DFT results

Q: What does PET-MAD-S 1.6 (machine-learned potential) give for HfZrTi2N4 [#166]?
A: The lowest optical phonon at the zone centre (negative if imaginary) is 104.0 cm⁻¹.

Task: estimate the PBE result for TiTaNbMo3 [#35].
Answer: density of states within about 0.2 eV of the Fermi level 0.888 states/eV per atom

Task: estimate the HSE03 result for an atomically thin sheet of CrSBr [#59] (N = 2 layers).
Answer: electron affinity 5.19 eV

Q: What does revPBE give for the (10-11) face of 3R-CaSi2 (9.7 Å thick layer)?
A: The computed band gap is 0.00 eV.
Experimentally, bulk CaSi2 (3-layer polytype, R-3m) has a band gap of 0 eV (metallic, no gap).

Q: What does HSE06@PBE give for the (001) face of theta-Al2O3 [#12] (16.5 Å thick layer)?
A: The ionization potential is 7.91 eV.

Q: What does HSE06 give for the (010) face of Ga3AlN3P [#8] (6.7 Å thick layer)?
A: The computed band gap is 2.67 eV.

Q: What does PBEsol give for the (010) face of Pt2STe [#11] (7.5 Å thick layer)?
A: The work function is 4.79 eV.

Q: What does PBEsol give for the (110) surface of InGa2As3 [Cmc21] (4.0 Å film)?
A: The mean distance to the nearest neighbour is 2.435 Å, the distance between the film's outermost nuclei is 3.214 Å and the shortest distance between two atoms is 2.400 Å.

Q: What does MACE-MPA-0 (machine-learned potential) give for the (010) face of SbPO4 [#11] (7.3 Å thick layer) (remark: doubtful)?
A: The surface energy is 0.12 J/m².

Task: estimate the LDA result for the (110) face of TiTaRu2 [#123] (8.7 Å thick layer) (remark: doubtful).
Answer: density of states within about 0.2 eV of the Fermi level 0.760 states/eV per atom

Q: What does r2SCAN give for the (100) face of perovskite YCrO3 (11.2 Å thick layer) (remark: not the ground state)?
A: The largest spin moment on one atom is 2.828 μB.

Q: What does WC give for an atomically thin sheet of H5As3O10 [#2] (N = 2 layers)?
A: The electron affinity is 4.21 eV.

Task: estimate the PBE result for Pb_Al in InAlO3 [#155] (substituted fraction x = 1/8).
Answer: computed widest gap near the Fermi level 1.000 eV and computed gap between filled and empty levels 0.000 eV

Q: What does PBE give for the (10-10) face of wurtzite BP [#186] (16.6 Å thick layer)?
A: The ionization potential is 4.92 eV.

Task: estimate the PBEsol result for a film with its surfaces parallel to the (11-20) planes of CrB2 (thickness ≈ 7 Å, V substituted for the outermost Cr).
Answer: density of states within about 0.2 eV of the Fermi level 0.665 states/eV per atom, spin polarisation near the Fermi level 11.08 % and largest spin moment on one atom 0.455 μB

Task: estimate the MACE-MPA-0+D3(BJ) (machine-learned potential) result for HgZn3S2Te2 [#1].
Answer: volume 25.1 Å³ per atom

Q: What does r2SCAN give for the (100) face of RuC2 [#59] (6.4 Å thick layer)?
A: The mean distance to the nearest neighbour is 1.632 Å, the distance between the film's outermost nuclei is 4.971 Å and the shortest distance between two atoms is 1.330 Å.

Q: What does LDA give for the (111) face of CaF2-type CoSi2 (15.5 Å thick layer) (remark: doubtful: it includes the strain energy of another functional's geometry)?
A: The surface energy is 1.74 J/m².

Task: estimate the r2SCAN result for SnGe2CSi8 [#1].
Answer: energy of formation 0.19 eV per atom

Q: What does HSE06@PBE give for a sheet of Ga2Te2ClI [P2/m] (2 layers)?
A: The ionization potential is 6.23 eV.

Q: What does PBEsol give for the (100) face of Ti2GeSi3 [#5] (4.2 Å thick layer)?
A: The computed band gap is 0.00 eV.

Task: estimate the LDA result for the (001) face of C54 TiSi2 [#70] (10.6 Å thick layer).
Answer: work function 3.97 eV
When TiSi2 (Fddd) is measured, the work function is 3.95 eV.

Task: estimate the PBE result for Mg6SiSnGe [#44].
Answer: volume 23.2 Å³ per atom

Q: What does PBE+D3(BJ) give for a neutral Ti vacancy in TiSnS3Se [P3m1] (24-atom cell, from the pure elements)?
A: The defect formation energy is 7.12 eV.